First-principles data

cubic Nb3Sn; PBEsol; cell volume per atom: 18.1 Å³/atom [measured: volume = 18.42 Å³/atom (diffraction)]
CdIn2SnSb4 (Cm), -0.75% (001) biaxial strain; PET-OMAD-S (machine-learned potential); cell volume per atom: 34.1 Å³/atom
CaZrCo4Si4 (C2/m), -1.5% uniaxial strain along [010]; PBEsol; cell volume per atom: 13.7 Å³/atom
GaSc2AlB2N6 (Cm), under uniaxial strain of -2% in the [100] direction; PBE; cell volume per atom: 10.4 Å³/atom